Computed values

At the PET-MAD-S 1.6 (machine-learned potential) level, pyrochlore-type Zr2La2O7 (uniaxial strain ∥ [001]: +4.5%) shows an energy relative to the unstrained cell of 17.91 meV/atom and a uniaxial stress, positive in tension of 9.098 GPa.
At the DFT (r2SCAN) level, the molybdenum iridium silicide MoIrSi (space group #216) (remark: doubtful: it includes the strain energy of another functional's geometry) shows a formation energy of -0.3 eV/atom.
According to DFT (PBEsol), CrTiNbN3 (space group P3m1) (remark: doubtful) has a volume of 9 Å³/atom.
According to DFT (PBEsol), Zn3MgS3Te (space group #156) (uniaxial strain ∥ [11-20]: -1.5%) has a lattice constant a of 3.972 Å, a lattice constant c of 13.01 Å, a density of 4.195 g/cm³, a mean distance to the nearest neighbour of 2.371 Å, a shortest distance from Zn to its first shell of neighbours of 2.300 Å and a longest distance from Zn to its first shell of neighbours of 2.621 Å.
According to PET-OMAD-S (machine-learned potential), Mg2BaPAs (space group #99) (remark: without LO-TO splitting) has a highest zone-center phonon frequency of 369 cm-1.
According to DFT (PBE), Ag (space group #225) (uniaxial strain ∥ [001]: -1%) has a calculated band gap of 0.0 eV. Experiment gives unstrained Ag (Fm-3m) a band gap of 0 eV (a metal, no gap).
According to DFT (PBEsol), Sr2BiTaO6 (space group Pmm2) (at 6 GPa) (remark: doubtful) has a hole mass (harmonic mean over directions) of 1.171 m_e.
At the GFN1-xTB (tight binding) level, an isolated sheet of tantalum niobium molybdenum selenide TaNbMo2Se8 (uniaxial strain of -0.75% in the sheet plane, transverse to the shortest primitive vector) (remark: doubtful: the gap is so narrow that the bands may be crossed or inverted) shows a calculated smallest direct gap of 0.038 eV.
At the DFT (LDA) level, Ga3B2N5 (space group #119) shows a mean electron effective mass of 0.39 m_e.
According to AM05, SnGeSi14 (space group #111) has a formation energy of 0.0 eV/atom.
At the DFT (r2SCAN) level, the scandium indium nitride Sc5InN6 (space group #10) (+2.4% equibiaxial strain in (001), other strain components zero) shows a calculated band gap of 0.9 eV.
At the DFT (PBEsol) level, the titanium tantalum niobium nitride TiTaNb2N4 (space group #123) (P = 3 GPa) shows a change in volume of -0.886 %.
According to DFT (PBE), HfGe4SiN8 (space group #12) has a density of 6.834 g/cm³, a mean distance to the nearest neighbour of 1.935 Å, a lattice constant a of 10.30 Å, a lattice constant b of 5.908 Å, a lattice constant c of 5.953 Å and a β of the conventional cell of 125.2 °.
At the vdW-DF-cx level, the titanium chromium oxide TiCr3O6 (space group #146) shows a density of states at the Fermi level of 0.384 states/eV per atom, a spin polarisation near the Fermi level of -100 % and a largest spin moment on one atom of 2.549 μB.
According to DFT (PBEsol), HfVSiGe (space group Pmm2) has a calculated band gap of 0.0 eV.
At the vdW-DF-cx level, the zirconium tungsten oxide ZrWO5 (space group #31) (+3.6% equibiaxial strain in (010), other strain components zero) shows a mean electron effective mass of 0.64 m_e.
According to DFT (PBEsol), HfSi3C4 (space group #156) has a mean electron effective mass of 0.81 m_e.
According to DFT (PBEsol), rock-salt LiBr (P = 1 GPa) has a mean electron effective mass of 0.34 m_e.
According to LAK, the tungsten molybdenum nitride W2MoN3 (space group #187) (uniaxial strain ∥ [1-100]: -1%) has a density of states within about 0.2 eV of the Fermi level of 0.531 states/eV per atom.
At the RPBE level, nitratine (NaNO3) (space group #167) (ε_biax = -3% in the (0001) plane) shows a volume of 14 Å³/atom. In the lab, unstrained NaNO3 (R-3c) shows a volume of 12.69 Å³/atom (diffraction).
According to SevenNet-l3i5+D3(BJ) (machine-learned potential), an isolated sheet of ZrSSe (under an in-plane biaxial strain of +2%) has a lowest optical phonon at the zone centre (negative if imaginary) of 115.8 cm⁻¹.
At the DFT (PBE) level, the lead hafnium titanium oxide Pb2HfTiO6 (space group #25) shows a volume of 14 Å³/atom.
At the AM05 level, the rubidium copper aluminum nitride RbCuAlN2 (space group #115) (ε_biax = -1% in the (001) plane) shows a net magnetic moment of 0.1 μB/atom.
According to DFT (r2SCAN), PdFe intermetallic (space group #123) (cell parameters taken from NiFe) has a density of states within about 0.2 eV of the Fermi level of 0.410 states/eV per atom, a mean Fermi velocity of 6.919 10⁵ m/s, a spin polarisation near the Fermi level of -43.53 % and a largest spin moment on one atom of 2.842 μB. Measurements on unstrained Fe0.5Pd0.5 (alloy, disordered fcc, Fm-3m) find an ordered moment of 3 μB (for Fe, approximate, neutron diffraction).
At the DFT (r2SCAN) level, MoGeSi (space group #107) (uniaxial strain ∥ [001]: +0.75%) shows a density of states within about 0.2 eV of the Fermi level of 0.094 states/eV per atom.
At the RPBE level, monoclinic AlNbO4 (space group C2/m) (+1% uniaxial strain along [100]) (remark: doubtful) shows a hole mass (harmonic mean over directions) of 3.175 m_e.
According to PBE+U, perovskite CrInO3 has a largest spin moment on one atom of 2.910 μB. In the lab, CrInO3 (Pnma) shows an ordered moment of 2.5 μB (for Cr, at 1.5 K, by neutron diffraction, on a polycrystal).
At the DFT (PBEsol) level, the titanium platinum silicide TiPtSi (space group #62) (ε_biax = -4.5% in the (001) plane) shows an energy relative to the unstrained cell of 70.84 meV/atom and a mean in-plane stress, positive in tension of -18.50 GPa.
At the DFT (PBE) level, Al2AsP (space group P3m1) shows a calculated smallest direct gap of 1.851 eV.
According to revTPSS, Ti5CN4 (space group I4/m) has a density of states at the Fermi level of 0.367 states/eV per atom.
According to PET-OMat-S (machine-learned potential), PdCuSn8 intermetallic (space group #21) has a formation energy of -0.1 eV/atom.
According to DFT (PBEsol), zinc-blende GaN (+2.4% equibiaxial strain in (001), other strain components zero) has a static dielectric constant of 11. Experiment gives unstrained GaN (zincblende, F-43m) a static permittivity of 9.3.